Calculated properties

With r2SCAN, we obtain for the (111) surface of GeO2 [Pa-3] an E_surf of 1.02 J m-2.

Calculations on a (100)-oriented surface of LuRu₂Sn [Fm3̄m] with r2SCAN yield an E_surf of 1.95 J m-2.

With r2SCAN, we obtain for Co₃Rh₄ZnAl₄ [P4/mmm] (remark: the magnetic order is undecided) a total magnetic moment per atom of 0.00 Bohr magnetons per atom.

With r2SCAN+rVV10, we obtain for ZnInPTe [R3m] a calculated density of 5.26 g/cm³ and a cohesion energy of 3.03 eV per atom.

Calculations on MgVO₂ [I4₁/amd] with r2SCAN linear response yield a magnon velocity from linear response of 53.9 km/s.

With r2SCAN, we obtain for Fe4GeSi4 [P4mm] a mean atomic volume of 11.1 Å³ per atom.

With r2SCAN, we obtain for TcAs4 [Cc] a ΔE_f of -0.19 eV per atom.

With r2SCAN, we obtain for Ba₃CaGeN₄ [P2₁/c] a theoretical bandgap of 1.88 eV.

With r2SCAN, we obtain for Fe4Ni2Pt [Cmmm] a total magnetic moment per atom of 1.91 Bohr magnetons per atom.

With r2SCAN+U, we obtain for Li₂MoTcO₆ [R3] a ΔE_f of -2.03 eV per atom.

Calculations on Nb₂O₅ (niobium pentoxide) [C2] with G0W0 with the Bethe-Salpeter equation (from r2SCAN) yield a lowest direct exciton energy (G0W0+BSE) of 3.29 eV and a theoretical binding energy of the exciton associated with the optical gap of 0.45 eV.

With the RPA on the bulk modulus (on r2SCAN's orbitals), we obtain for antifluorite rubidium telluride [Fm3̄m] a RPA bulk modulus of 14 GPa.

Calculations on RuIr₃ [P6₃/mmc] with r2SCAN yield a bulk modulus B_0 of 370 GPa. Experiment gives Ir0.75Ru0.25 (alloy, Fm-3m) a bulk modulus of 332 GPa (X-ray diffraction in a diamond anvil cell).

Calculations on Y₃Sc₅Ni₈ [Pm3̄m] with r2SCAN yield a ΔE_f of -0.38 eV per atom.

With r2SCAN, we obtain for a (54̄1̄3)-oriented surface of Fe₈Al [R3̄] a vacuum work function of 4.07 eV.

With r2SCAN, we obtain for ScIn₃O₆ [P1̄] a calculated density of 6.67 g/cm³, a formation energy with respect to competing phases of 54 meV per atom and a cohesion energy of 5.13 eV per atom.

With r2SCAN, we obtain for Tl₂MnF₆ [F4̄3m] a theoretical bandgap of 0.30 eV.

Calculations on MgFeCuAs2 [P3m1] with r2SCAN yield a bulk modulus B_0 of 75 GPa.

Calculations on Na6NiO4 [Cmc21] with r2SCAN+U (remark: the magnetic order is undecided) yield a total magnetic moment per atom of 0.18 Bohr magnetons per atom.

With r2SCAN, we obtain for MnCoAl₂ [R3̄m] a mean atomic volume of 13.2 Å³ per atom.

Calculations on LiPaUO₆ [C2/m] with r2SCAN yield a ΔE_f of -3.33 eV per atom.

Calculations on Cr2Mo3N6 [Cm] with r2SCAN (remark: not an altermagnet, but too close in energy to one to be ranked) yield a current spin polarization along the optimal direction of 0.00 %, a maximal altermagnetic spin-splitting energy of 0.00 eV and an average altermagnetic spin splitting of 0.000 eV.

Calculations on a (112̄)-oriented surface of Sr₄Ru₂TeO₁₂ [C2/m] with r2SCAN (remark: may be polar) yield an E_surf of 0.83 J m-2.

With r2SCAN, we obtain for Sc₂AlN₃ [P3m1] (remark: the magnetic order is undecided) a total magnetic moment per atom of 0.01 Bohr magnetons per atom.

With r2SCAN, we obtain for ScTa₃V₂Fe₁₂ [I4̄m2] a calculated density of 9.47 g/cm³, a formation energy with respect to competing phases of 72 meV per atom, a cohesion energy of 5.23 eV per atom and a density of states at the Fermi energy of 0.50 per eV per atom.

With PBEsol, we obtain for BaRh₂Si₂ [I4/mmm] (compare: structure) a volume V from the PBE functional revised for solids (PBEsol) of 19.70 Å³ per atom and an E_f (PBEsol) of -0.890 eV per atom.

With r2SCAN, we obtain for FePt₆Cu [Fm3̄m] a mean atomic volume of 14.5 Å³ per atom.

Calculations on HfTi₂O₅ [Cmcm] with HSE06 yield a theoretical lowest direct bandgap of 2.24 eV and a calculated density of 5.81 g/cm³.

Calculations on Y₄Sc₅Zr₂Rh₉B₁₆ [P6/mmm] with r2SCAN yield a calculated density of 6.79 g/cm³, a formation energy with respect to competing phases of 42 meV per atom, a cohesion energy of 6.30 eV per atom and a density of states at the Fermi energy of 0.39 per eV per atom.

Calculations on Gd2Co7-type La₂Co₇ with r2SCAN yield a total magnetic moment per atom of 1.07 Bohr magnetons per atom. Experimentally, La2Co7 (P63/mmc) has a saturation moment per atom of 0.733 μB.

With r2SCAN+U, we obtain for CuNi₂PtO₅ [Cm] a calculated density of 7.95 g/cm³, a formation energy with respect to competing phases of 50 meV per atom and a density of states at the Fermi energy of 0.21 per eV per atom.

Calculations on Mg₆ZnFe₁₇O₃₁N [P1] with r2SCAN yield a ΔE_f of -1.92 eV per atom.